DFT results

| formula | space group | case | method | remark | calculated bandgap energy [eV] | experimental value |
|---|---|---|---|---|---|---|
| HgSWO6 | P-421m | - | PBE0@PBE | - | 3.85 | - |
| Cs2ZrCl3Br3 | R3m | pressurized to 3 GPa | HSE | - | 3.84 | - |
| ordered Hf0.5Zr1.5CN | Pmm2 | lattice parameters set to HfTi3C2N2 values | GGA-PBE | - | 0.00 | - |
| ordered Ba0.5Sr0.5HfO3 | P4/mmm | - | HSE06@PBE | - | 5.40 | - |
| ordered W0.5Mo0.5N | P-3m1 | under +4.5% shear between [0001] and [1-100] | GGA-PBE | - | 0.00 | - |
| Ga2AlN3 | P3m1 | P3m1 ordered phase, 33% dissimilar pairs | GGA-PBEsol | - | 2.41 | Ga2AlN3 (alloy, P63mc): band gap = 4.09 eV (film, photoluminescence peak) |
| GeBi2S2Te2 | - | sheet, biaxially strained in plane by +1.5% | rSCAN | doubtful: the gap is so narrow that the bands may be crossed or inverted | 0.12 | - |
| WPI | - | sheet, lattice parameters set to WPBr values | HSE | doubtful: the step to a band edge, which was taken from another method's bands, may not hold here | 0.50 | - |
| ditantalum silicide | P-3m1 | - | GGA-PBEsol | - | 0.00 | Ta2Si (I4/mcm): band gap = 0 eV (metallic, no gap) |
| MnP-type nickel monosilicide | - | biaxially strained by +2% in the (001) plane, cell otherwise fixed | GGA-PBE | - | 0.00 | unstrained NiSi (Pnma): band gap = 0 eV (metallic, no gap) |
| ordered SnS0.75Se0.25 | C2/m | - | r²SCAN | - | 0.00 | SnS0.75Se0.25 (alloy, orthorhombic, Pnma): smallest direct gap = 1.2 eV (film, UV-Vis transmission) |
| Rb2InCuCl6 | Fm-3m | - | r²SCAN | doubtful: the gap is so narrow that the bands may be crossed or inverted | 0.10 | - |
| cubic Laves phase ZrZn2 | - | - | RPBE | - | 0.00 | band gap = 0 eV (a metal, no gap) |
| CsPbClBr2 | P4/mmm | pressurized to 2 GPa | GW (G0W0@PBE) | - | 2.49 | CsPbClBr2 (alloy, Pnma) at ambient pressure: band gap = 2.59 eV |
| hexagonal lithium iodide | - | biaxially strained by +2.4% in the (0001) plane, cell otherwise fixed | GGA-PBEsol | - | 4.07 | LiI (P63mc): optical gap = 6.12 eV (film, exciton spectrum) |
| Cd2ZnCl6 | C2/m | - | GLLB-SC | - | 6.02 | - |
| ordered In0.375Ga0.25Al0.375P | Cm | - | PBE0@PBE | - | 2.73 | - |
| ordered BiIn0.5Ga0.5O3 | P-6m2 | pressurized to 6 GPa | HSE06@PBE | - | 2.27 | - |
| MgAl2SiO6 | P-3m1 | +1.5% biaxial strain in the (0001) plane | GW (G0W0@PBEsol) | - | 3.54 | - |
| Ruddlesden-Popper distrontium stannate | I4/mmm | biaxially strained by +1.5% in the (001) plane, cell otherwise fixed | LAK | - | 3.19 | unstrained Sr2SnO4 (Cmce): optical gap = 4.6 eV (roughly, at an unstated temperature, by optical absorption) |
| Ga3PAs2 | Cm | ordered Imm2 structure | GW (G0W0@PBE) | - | 1.73 | - |
| AlB3N3P | P3m1 | - | GW (G0W0@PBE) | - | 1.41 | - |
| W2MoO6 | P3m1 | - | r²SCAN+rVV10 | - | 0.41 | - |
| strontium monoxide | P4/nmm | - | HSE | - | 4.69 | SrO (Fm-3m): band gap = 5.77 eV |